DFT results

MgSn3 [P3m1] was studied in r²SCAN, where its volume equals 32.5 Å³ per atom.

tantalum disulphide(100) surface [Ama2, #40] was studied in r2SCAN+rVV10, where its surface energy σ equals 0.15 J/m^2.

Within r²SCAN, Ba2 N4 Nb7 O6 [I4/mmm, #139] is found to have a shear modulus of 76 GPa and an E of 201 GPa.

Al7 As16 Cd1 Ga7 Pb1 [C2, #5] was studied in HSE06, where its calculated energy band gap equals 1.25 eV.

Within G0W0 from r2SCAN, Bi3 In1 O6 [R-3, #148] is found to have a calculated G₀W₀ quasiparticle band gap of 3.57 eV.

Cs8 F14 H8 La4 Na4 O1(001) surface [Pmm2, #25] was studied in r²SCAN, where its surface energy σ equals 0.27 J/m^2.

La3 Mo1 O6 [R-3, #148] was studied in r2SCAN+U+rVV10 (remark: the magnetic order is undecided), where its largest atomic magnetic moment equals 1.85 μ_B, its magnetic polarization J equals 0.00 T and its min(E_non-FM) − EFM equals -1 meV per magnetic atom.

Within r2SCAN+rVV10, the (110) surface of Cd14GeTe16 [P-42m] is found to have a surface energy σ of 0.39 J/m^2.

Within r²SCAN, Br2 Cl7 H4 K11 O24 Pt4 S8 [P1, #1] is found to have a formation energy of -1.53 eV per atom.

Within r2SCAN+rVV10, Al3 As3 Mg1 Te1(11-21) surface [P3m1, #156] is found to have a surface energy σ of 0.77 J/m^2.

Within r²SCAN, F5 I1 Sc2 [Cmmm, #65] is found to have an energy of the self-trapped hole level above the valence band maximum of 1.63 eV, a self-trapping energy EST of a hole of 0.51 eV and an activation energy for hole hopping of 0.06 eV.

Ba1 H1 Mo3 O1 S3 [P21/m, #11] was studied in r²SCAN, where its bulk modulus B equals 38 GPa.

Va_N^0 in Be16 Mg7 N15 [C2/m, #12] was studied in r²SCAN, where its change in net spin moment caused by a single vacancy equals 1 μ_B.

Within HSE06, F4 Hg1 Rb2 [Cmce, #64] is found to have a calculated energy band gap of 3.73 eV.

Within HSE06, Be1 Ge1 N4 Si1 Zn1 [Pmc21, #26] is found to have an assured m*_DOS,e (HSE06) of 0.34 m_e and a HSE06 minimum same-k energy spacing from the lowest conduction band to the next near the conduction band minimum (up to 5 eV) of 1.33 eV.

Within r²SCAN, Ba3Tl2P4 [C2/c] is found to have a formation energy of -0.79 eV per atom.

Within r²SCAN, B1 C3 Ta4 [Pm-3m, #221] is found to have a volume of 11.3 Å³ per atom.

Within r2SCAN+rVV10, Ir1 Os1 S2 Sb1 Te1(010) surface [P21, #4] (remark: may be polar) is found to have a surface energy σ of 1.47 J/m^2.

Al1 As1 Au2 Ge3 [Pmma, #51] was studied in r²SCAN, where its shear modulus equals 33 GPa and its E equals 88 GPa.

Ba2LaSc4In3O2 [I4/mmm] was studied in r²SCAN, where its surface energy for the energetically favored orientation and termination equals 0.25 J/m^2 and its WF of the most easily formed facet in its most stable termination equals 1.72 eV.

Within r²SCAN, Al3 Ga1 O6(11-20) surface [R-3, #148] is found to have an E_vac − E_VBM (semilocal DFT) of 8.59 eV and an E_vac − E_CBM (semilocal DFT) of 2.76 eV.

Ac2 Pb1 Pd2 [P4/mbm, #127] was studied in r²SCAN, where its bulk modulus B equals 67 GPa.

Al13 Ca3 Gd9 N4 O44 Si7 [C2, #5] was studied in PBEsol ΔSCF, scaled to measurement, where its lowest Ce³⁺ 4f–5d absorption energy equals 2.16 eV and its Ce³⁺ 5d → 4f emission band position equals 1.82 eV.

NiCu17P9 [I-4m2] was studied in r²SCAN, where its shear modulus equals 52 GPa and its E equals 137 GPa.

Ir4 La1 O24 Sr7 Ta4 [P1, #1] was studied in r²SCAN, where its bulk modulus B equals 186 GPa.

Be3Al2Si6O18 beryl was studied in r²SCAN, where its formation energy equals -3.08 eV per atom. Experimentally, it has a formation enthalpy of -9007 kJ/mol (beryl, 298 K).

Al1 Be1 Fe4 Ti2 [P4/mmm, #123] was studied in r²SCAN, where its shear modulus equals 34 GPa and its E equals 92 GPa.

H1 K2 Sb1 [P31, #144] was studied in r2SCAN+rVV10, where its formation energy equals -0.43 eV per atom.

Within r2SCAN+rVV10, In3 Li3 Se4 Si1 Te4(110) surface [P-4, #81] is found to have a surface energy σ of 0.48 J/m^2.

Al1 Ir2 Zn1 [Fm-3m, #225] was studied in r²SCAN, where its volume equals 13.4 Å³ per atom.

The (10-11) surface of Ni6Ge2B [P-62m] (no spin) was studied in r²SCAN, where its surface energy σ equals 1.91 J/m^2.

Au4 Ba1 La1 Nd3 [Pmmn, #59] was studied in r²SCAN (remark: 4f moments left out), where its magnetic moment per atom equals 0.00 Bohr magnetons per atom.